| compound | symmetry | theory | remark | theoretical Eg [eV] | experiment |
|---|---|---|---|---|---|
| orthorhombic copper germanate | - | HSE | - | 3.95 | band gap 3.5 eV (orthorhombic chain germanate, optical absorption) |
| Mn3SbTe3 | P63/m | HSE | - | 0.00 | - |
| Cr3 O12 Tl2 | Pbcn | HSE | - | 3.12 | - |
| ZrTaSn | P4/nmm | r²SCAN | - | 0.00 | - |
| Ge2 Na3 Pa1 Se6 | C2/m | HSE | - | 2.00 | - |
| Ca2 Ce1 Li1 Te4 | P2/m | r2SCAN+rVV10 | - | 0.75 | - |
| Cs1 O3 Se1 Tl1 | P-3m1 | HSE | - | 3.84 | - |
| Cr3 Fe1 Nb2 | R-3m | r²SCAN | - | 0.00 | - |
| cesium pentafluorotellurate(IV) (CsTeF5) | Pnma | HSE | - | 6.39 | - |
| Cs2 Hg1 Se4 Tl2 | P-1 | r2SCAN+rVV10 | - | 1.38 | - |
| As1 Cr1 S4 | C2/m | HSE | - | 0.63 | - |
| dysprosium niobate (DyNbO4) | I41/a | HSE | 4f levels left out | 5.46 | DyNbO4 (monoclinic fergusonite, C2/c): band gap 4.9 eV (powder, 300 K, diffuse reflectance) |
| K3CeSm3S8 | R-3m | r2SCAN+rVV10 | 4f levels left out | 1.49 | - |
| calcite-type zinc carbonate | - | GW (G0W0 from r2SCAN) | - | 6.93 | - |
| Co2 Gd1 P1 Si1 | I4mm | r²SCAN | - | 0.00 | - |
| Cl2 Cs2 F2 Pd1 | Cmmm | HSE | - | 3.47 | - |